Computed values

When gupeiite (Fe<sub>3</sub>Si) (-2.4% [001] uniaxial strain) is calculated with r²SCAN+SOC, the net moment is 1.51 μB/atom. Experimentally, unstrained Fe3Si (Fm-3m) has a saturation moment per atom of 1.2 μB (saturation magnetization). When rhombohedral Co<sub>3</sub>C (R-3c) is calculated with MVS, the net moment is 0.99 μB/atom. We ran v2-sregTM on K3MoSe4 (I-43m) (on the lattice of K3MoS4) and found that its net moment is 0.12 μB/atom. We ran r²SCAN+D3(BJ) on monoclinic C<sub>14</sub>H<sub>20</sub>CuF<sub>12</sub>N<sub>2</sub>O<sub>2</sub> (P2/c) and found that its net moment is 0.02 μB/atom. We ran PBEsol+SOC on CrCo<sub>2</sub>Ge Heusler alloy and found that its net moment is 1.00 μB/atom. When a 2D sheet of VOCl is calculated with DFT-LDA, the net moment is 0.67 μB/atom. When tetragonal TiNiCo<sub>2</sub> (P4/mmm) (pressure: 5 GPa) is calculated with AM05, the net moment is 0.39 μB/atom. We ran GAM on trigonal CoNiV<sub>2</sub>Sb<sub>4</sub> (P312) and found that its net moment is 0.68 μB/atom. We ran r2SCAN meta-GGA on orthorhombic AuMnZrS<sub>4</sub> (Imma) and found that its net moment is 0.57 μB/atom. When hexagonal Mn<sub>4</sub>GaAlN<sub>2</sub> (P-6m2) is calculated with DFT (PBEsol), the net moment is 0.77 μB/atom. We ran DFT (PBEsol) on Pt<sub>6</sub>IrFe (I4/mmm, no. 139) and found that its net moment is 0.55 μB/atom. We ran HSE06 hybrid DFT on tetragonal Cs<sub>3</sub>OsS<sub>4</sub> (I4/mmm) and found that its net moment is 0.12 μB/atom. When CaMnAu2 (Fm-3m) is calculated with WC, the net moment is 1.08 μB/atom. We ran DFT (PBEsol) on tetragonal EuMnAlIn<sub>2</sub> (P4/mmm) and found that its net moment is 1.40 μB/atom. We ran SOGGA on Mn2CoMg (F-43m) (remark: not the ground state) and found that its net moment is 1.76 μB/atom. We ran r2SCAN meta-GGA on tetragonal Ti<sub>2</sub>CoPt<sub>2</sub>CuAl<sub>2</sub> (P-4m2) (remark: not the ground state) and found that its net moment is 0.26 μB/atom.